According to HSEsol, monoclinic N1 O1 P1 [Cc] has a computed widest DOS gap near the Fermi level E_F of 6.586 eV and a computed gap between the highest occupied and lowest unoccupied levels of 6.586 eV. In experiments on undoped GeO2 (hexagonal, quartz type, P3121), the band gap is 6.6 eV. At the PBEsol level, Ge-site P in quartz-type GeO2 (1 out of 9) shows a computed widest DOS gap near the Fermi level E_F of 3.186 eV and a computed gap between the highest occupied and lowest unoccupied levels of 0.000 eV. Measurements on undoped ZnSnO3 (R3c) find a band gap of 3.4 eV. At the HSE06 level, Sn-site Sc in LiNbO3-type ZnSnO3 (1 out of 8) (remark: doubtful: the k-mesh, or the interpolation on it, may be too coarse) shows a computed widest DOS gap near the Fermi level E_F of 3.312 eV. At the HSE06+D3(BJ) level, triclinic S7 Se1 Sn3 Zr1 [P1] shows a computed widest DOS gap near the Fermi level E_F of 0.736 eV and a computed gap between the highest occupied and lowest unoccupied levels of 0.736 eV. At the DSH level, O-site N (site 2 of 2) in rhombohedral Na2 O6 Te1 Ti1 [R3] (1 out of 18) shows a computed widest DOS gap near the Fermi level E_F of 4.403 eV, a computed gap between the highest occupied and lowest unoccupied levels of 4.403 eV, a total spin magnetic moment of the cell of 1 μ_B and a maximum local spin moment of 0.755 μ_B. At the HSE06 level, a neutral Ca monovacancy in CTAS (Ca3Al3Si2TaO14) (calculated in a cell of 46 atoms) shows a computed widest DOS gap near the Fermi level E_F of 4.533 eV, a computed gap between the highest occupied and lowest unoccupied levels of 0.591 eV, a total spin magnetic moment of the cell of 2 μ_B and a maximum local spin moment of 0.625 μ_B. At the r²SCAN level, Ga-site Si (site 2 of 3) in rhombohedral ordered Ga1.5Al1.5BP4 [R3m] (11.1% Si doping) shows a computed widest DOS gap near the Fermi level E_F of 0.963 eV and a computed gap between the highest occupied and lowest unoccupied levels of 0.000 eV. At the HSE12s level, Fe substituting for In (site 1 of 8) in In2PAs [Cm] (1 in 16) (remark: doubtful) shows a computed widest DOS gap near the Fermi level E_F of 0.692 eV. According to r2SCAN+rVV10, Te substituting for I (3-fold site) in SrIn2I4 [C2/m] (1 in 20) has a computed widest DOS gap near the Fermi level E_F of 1.772 eV and a computed gap between the highest occupied and lowest unoccupied levels of 0.186 eV. Experiment gives SiC (F-43m) a band gap of 2.3 eV (β (cubic, 3C)). At the AM05 level, 3C-SiC [F-43m] shows a computed widest DOS gap near the Fermi level E_F of 1.246 eV and a computed gap between the highest occupied and lowest unoccupied levels of 1.246 eV. At the HSE06 level, Cu-site Na in 3R-LaCuO2 (1 out of 8) shows a computed widest DOS gap near the Fermi level E_F of 3.932 eV and a computed gap between the highest occupied and lowest unoccupied levels of 3.932 eV. In the lab, undoped I (Cmce) shows a band gap of 1.3 eV. At the HSE06+D3(BJ) level, Te at a substitutional site (site 3 of 4) in monoclinic I [C2] (1 out of 24) (remark: doubtful) shows a computed widest DOS gap near the Fermi level E_F of 0.776 eV. At the HSE06 level, cubic Cs3CoH6 (cesium cobalt hydride) [Fm-3m] shows a computed widest DOS gap near the Fermi level E_F of 4.095 eV and a computed gap between the highest occupied and lowest unoccupied levels of 4.095 eV. In the lab, undoped CdSnO3 (Pnma) shows an optical gap of 3.0 eV (at an unstated temperature). At the HSE06 level, Au substituting for Cd in CdSnO3 [Pnma] (1 in 8) shows a computed widest DOS gap near the Fermi level E_F of 1.426 eV, a computed gap between the highest occupied and lowest unoccupied levels of 1.426 eV, a total spin magnetic moment of the cell of 1 μ_B and a maximum local spin moment of 0.536 μ_B. Experiment gives Pb3O4 (P42/mbc) a band gap of 2.1 eV (diffuse reflectance spectroscopy). According to B3PW91, orthorhombic Pb3O4 (lead oxide) [Pbam] has a computed widest DOS gap near the Fermi level E_F of 2.282 eV and a computed gap between the highest occupied and lowest unoccupied levels of 2.282 eV. In experiments on undoped NiWO4 (monoclinic wolframite, P2/c), the band gap is 3.0 eV (powder, 300 K, optical absorption). According to HSE06, Ni-site Bi in wolframite-type NiWO4 (1 out of 4) (remark: not the ground state) has a computed widest DOS gap near the Fermi level E_F of 2.641 eV, a computed gap between the highest occupied and lowest unoccupied levels of 0.030 eV, a total spin magnetic moment of the cell of 5 μ_B and a maximum local spin moment of 1.730 μ_B.